Q: What does MEAM (force field) give for orthorhombic Mn2CoNi (Cmmm)?
A: The mean atomic volume is 11.6 Å³/atom.

Measurements on PtMg3 (P63/mmc) find a volume of 18.87 Å³/atom (diffraction).
Task: estimate the r2SCAN meta-GGA result for cubic PtMg3 (Pm-3m).
Answer: mean atomic volume 17.6 Å³/atom

Q: What does HSE06 hybrid DFT give for cubic AgAu (Pm-3m) (1/1 SL)?
A: The mean atomic volume is 17.8 Å³/atom.

Task: estimate the DFT (PBEsol) result for tetragonal YNi2SiGe (P4/nmm) (1/1 SL).
Answer: mean atomic volume 14.9 Å³/atom